alpha-PbO2-type GeO2 (Pbcn)
functional: DFT-HSE06
mean atomic volume: 9.1 Å³ per atom
measured: GeO2 (P42/mnm): volume 9.23 Å³/atom (diffraction)

CaSnF6 (Fm-3m)
functional: DFT-HSE06
total magnetic moment per atom: 0.00 Bohr magnetons per atom